First-principles data

ZrMo2O8 (space group P-3m1), +2% uniaxial strain along [11-20] / rev-vdW-DF2 / atomic volume: 15.0 A^3/atom; vs experiment: unstrained ZrMo2O8 (C2/c): volume = 13.00 Å³/atom (diffraction)
tetragonal Ga5IrNb (space group P4/mmm, tetragonal), under an applied pressure of 15 GPa / DFT-PBEsol / atomic volume: 14.8 A^3/atom
Fe3CoPd2Ni6 (space group P4mm), +0.5% biaxial strain in the (110) plane / DFT-PBEsol / atomic volume: 11.5 A^3/atom
rhombohedral MoCu2Cl6 (space group R-3, rhombohedral), biaxially strained by -0.75% in the (0001) plane / r2SCAN+D3(BJ) / atomic volume: 21.2 A^3/atom
tetragonal Li5HCl4 (space group I4/mmm, tetragonal), uniaxial strain ε = -1% along [110] / AM05 / atomic volume: 15.8 A^3/atom
MoCrIr6 (space group P4/mmm), -4.5% uniaxial strain along [100] / PET-OMat-S (machine-learned potential) / atomic volume: 14.0 A^3/atom
Co2AuSn4 (space group R-3m) / PET-OMat-S (machine-learned potential) / atomic volume: 19.9 A^3/atom
rhombohedral Y3La5Sb8 (space group R-3m, rhombohedral) / PET-OMAD-S (machine-learned potential) / atomic volume: 32.0 A^3/atom